* wurtzite InP in P63mc: PBEsol lowest optical phonon at the zone centre (negative if imaginary) 50.16 cm⁻¹
* Li2TaNbO6 in R-3: vdW-DF lowest optical phonon at the zone centre (negative if imaginary) -139.2 cm⁻¹
* wurtzite InN in P63mc, -1% uniaxial strain along [0001]: PET-MAD-S 1.6 (machine-learned potential) lowest optical phonon at the zone centre (negative if imaginary) 88.18 cm⁻¹
* GaBP2 in P3m1, +2% biaxial strain in the (0001) plane: SCAN lowest optical phonon at the zone centre (negative if imaginary) 116.6 cm⁻¹
* cubic perovskite YAlO3: LDA lowest optical phonon at the zone centre (negative if imaginary) -62.63 cm⁻¹, mean electronic relative permittivity 4.645 [experimental value: YAlO3 (orthorhombic distorted perovskite (Pbnm), Pnma): electronic permittivity = 3.625 (single crystal, along b, 300 K, spectroscopic ellipsometry)]
* In3P2As in Imm2: GFN1-xTB (tight binding) lowest optical phonon at the zone centre (negative if imaginary) 39.88 cm⁻¹
* Li2CeYSe4 in C2/m: MACE-MPA-0 (machine-learned potential) lowest optical phonon at the zone centre (negative if imaginary) 64.70 cm⁻¹
* O3-NaScO2, +2.4% uniaxial strain along [0001]: PET-MAD-S 1.6+D3(BJ) (machine-learned potential) lowest optical phonon at the zone centre (negative if imaginary) 167.2 cm⁻¹
* RhNi2AgAl4 in P4/mmm: PET-OMat-S (machine-learned potential) lowest optical phonon at the zone centre (negative if imaginary) 92.40 cm⁻¹
* Al3NP2 in P3m1: r2SCAN lowest optical phonon at the zone centre (negative if imaginary) 99.89 cm⁻¹
* rock salt NaBr in Fm-3m, +1.5% biaxial strain in the (001) plane: PET-OMat-S (machine-learned potential) lowest optical phonon at the zone centre (negative if imaginary) 105.2 cm⁻¹
* BiTaO4 in Cmmm: PBE lowest optical phonon at the zone centre (negative if imaginary) -122.5 cm⁻¹
* TiSiO4 in F-43m: PBE lowest optical phonon at the zone centre (negative if imaginary) -29.70 cm⁻¹
* NiAl in R-3m, -0.8% biaxial strain in the (0001) plane: LDA lowest optical phonon at the zone centre (negative if imaginary) 204.8 cm⁻¹
* LuYIn2O6 in Imm2: MACE-MPA-0 (machine-learned potential) lowest optical phonon at the zone centre (negative if imaginary) -102.2 cm⁻¹
* CdHgZn2S4 in P3m1, +2% biaxial strain in the (10-10) plane: SevenNet-l3i5+D3(BJ) (machine-learned potential) lowest optical phonon at the zone centre (negative if imaginary) 30.06 cm⁻¹